Within PBEsol, Ge3C2 (I-4m2) is found to have a mass density of 5.647 g/cm^3, an avg. NN distance rNN of 2.017 Å, a unit-cell edge length a of 2.871 Å, a unit-cell parameter c of 34.53 Å and a Ge-site bond distance averaged over the first neighbor shell of 2.374 Å.
Sc4AgMg2In (R-3m) was studied in PET-OMat-S (machine-learned potential), where its K0 equals 59 GPa.
Within HSE06+D3(BJ), C20H17ClN2O4 (P1) (at p = 4.5 GPa) (remark: doubtful) is found to have a me* of 3.36 mₑ.
Within PET-OMat-S (machine-learned potential), MgZnIn4Se8 (R3m) is found to have a volume of 26.5 A^3/atom.
ZnHg2Te3 (Cmc2_1) was studied in Stillinger-Weber (force field), where its G_VRH equals 16.01 GPa, its Young's modulus (Voigt–Reuss–Hill average) equals 42.97 GPa, its νH equals 0.342, its polycrystalline P-wave velocity equals 3.005 km/s, its polycrystalline transverse sound velocity equals 1.472 km/s and its Debye temperature from elastic constants equals 155.3 K.
Ca2YO3 (P-3m1) was studied in HSE06, where its calculated energy gap equals 0.00 eV.
nickel digermanide (Cmce) (+2% biaxial strain parallel to (010)) was studied in r2SCAN, where its first-shell Ge bond distance (max.) equals 3.113 Å and its strain component in the direction normal to (010) equals -1.315 %.
Within LDA, CoW (Pm-3m) (remark: not the ground state; doubtful) is found to have a ΔHf of 0.29 eV/atom.
Within evGW0@r2SCAN, Ge3Si3N8 (R3) is found to have a calculated smallest direct gap of 5.257 eV.
KBiF6 (R-3) was studied in BLYP+U, where its lowest zone-center optical phonon frequency (negative if imaginary) equals 51.50 cm^-1.
Zn5Al2 (I4/mmm) (at 2.5 GPa) was studied in PBEsol, where its volume equals 14.9 A^3/atom.
Ir3Co (Imm2) (uud state) was studied in HSE06 (remark: doubtful), where its energy relative to the state initialized with parallel spins equals -7.535 meV per Co atom.
Within r2SCAN, IrGe4 (P3_121) (-1% uniaxial deformation along [11-20]) is found to have a near-Fermi-level density of states (DOS, window half-width ≈ 0.4 eV) of 0.209 states/eV per atom, a strain energy per atom of 0.785 meV/atom and a uniaxial tensile stress (negative in compression) of -1.522 GPa.
Within PBEsol0, Cs3NaS2 (P-4m2) is found to have a calculated smallest direct gap of 3.316 eV.
Within r2SCAN+D3(BJ), C4H8N3O4P (P1) (at p = 1.5 GPa) is found to have a volume of 8.6 A^3/atom. In the lab, C4H8N3O4P (P1) at ambient pressure shows a volume of 9.61 Å³/atom (293 K, diffraction).
Ru6Al5Si (Cmmm) was studied in PBEsol, where its near-Fermi-level density of states (DOS, window half-width ≈ 0.4 eV) equals 0.659 states/eV per atom.